According to r2SCAN+D3(BJ), In2SeS [Pmn21] has a formation energy of -0.7 eV atom⁻¹.
At the r2SCAN+D3(BJ) level, WTiS3Te [P3m1] shows a lowest ω_opt(Γ) (< 0 if imaginary) of 31.16 cm^-1.
According to HSE, ZrMoSe3Te [P3m1] ((0001) plane strained biaxially by +0.5%) has a N(E) within ~0.2 eV of EF of 0.224 states/eV per atom.
According to PBEsol+DMFT, dititanium nitride [R-3m] (external pressure of 8 GPa) has a long-time d-shell moment in the paramagnet (maximum over sites) of 0.140 μB, a largest unscreened (instantaneous) d-shell local moment of 1.553 μB and a m*/m_band of 1.200.
At the HSE level, Sr2WMoO8 [I-4] shows a mean atomic volume of 15 A^3/atom.
According to EAM (force field), Cu2Ag3 [Immm] (remark: without LO-TO splitting) has a highest Γ-point phonon frequency of 193 cm^-1.
According to r²SCAN, CoNiRu4 [P4/mmm] has a N(E) within ~0.2 eV of EF of 1.130 states/eV per atom.
According to r²SCAN, BeAg2PbS4 [I-4] has a lowest ω_opt(Γ) (< 0 if imaginary) of 33.82 cm^-1 and a lattice contribution to the thermal conductivity normal to the c axis at 300 K of 1.090 W m⁻¹ K⁻¹.
At the AM05 level, Rb2MgZn2Se4 [C2/m] shows a calculated E_gap of 2.0 eV.
At the r2SCAN+D3(BJ)-ATM level, RbKAuAs [P21/m] (remark: doubtful) shows a directionally averaged hole effective mass (harmonic mean) of 1.786 m_0.
According to GGA-PBEsol, Al4P3As [P-4m2] (+2% biaxial strain in the (001) plane) has a calculated E_gap of 1.2 eV.
According to GGA-PBEsol, ScTi [P-3m1] (periodic 4/4 multilayer) has a formation energy of 0.1 eV atom⁻¹.
At the HSE level, AlPt2In [Pmm2] shows a N(E) within ~0.2 eV of EF of 0.265 states/eV per atom and a Fermi velocity averaged over the Fermi surface of 9.424 10⁵ m/s.
At the HSE level, BeHg3S4 [I-42m] ((001) plane strained biaxially by +1%) shows a calculated direct band gap of 1.383 eV, a strain energy Es of 0.995 meV atom⁻¹ and a direction-averaged in-plane stress σip (positive for tension) of 0.709 GPa.
According to r²SCAN, L12 TaCo3 [Pm-3m] (+0.8% biaxial strain in the (111) plane) has a mean atomic volume of 12 A^3/atom. Experiment gives unstrained TaCo3 (Pm-3m) a volume of 12.36 Å³/atom (diffraction).
According to HSE, Rb3Bi3Te2SSe3 [Cm] (remark: without LO-TO splitting) has a highest Γ-point phonon frequency of 214 cm^-1.
According to PET-OMAD-S (machine-learned potential), InAlS3 [R32] has a formation energy of -0.8 eV atom⁻¹.
According to PET-OMat-S (machine-learned potential), Mn2FeCoHfZrSi4 [P2] has a mean atomic volume of 14 A^3/atom.
At the optB88-vdW level, NiAu3Al8 [Pm-3m] shows a formation energy of -0.5 eV atom⁻¹.
According to HSE, MgAlNS [P4/mmm] has a calculated E_gap of 1.2 eV.
According to HSE06+D3(BJ), V4SeS7 [R3m] has a total magnetic moment per atom of 0.3 μ_B/atom.
At the WC level, MgZn3SeTe2S [Pm] shows a me* of 0.10 m_0.
According to LDA, CeCuOS [P4/nmm] has a N(E) within ~0.2 eV of EF of 1.794 states/eV per atom, a degree of spin polarisation around EF of 92.49 % and a largest local spin magnetic moment μ_spin of 0.839 μB.
According to BEEF-vdW, Ag2MgGeS2Te2 [Fmm2] has a formation energy of -0.4 eV atom⁻¹.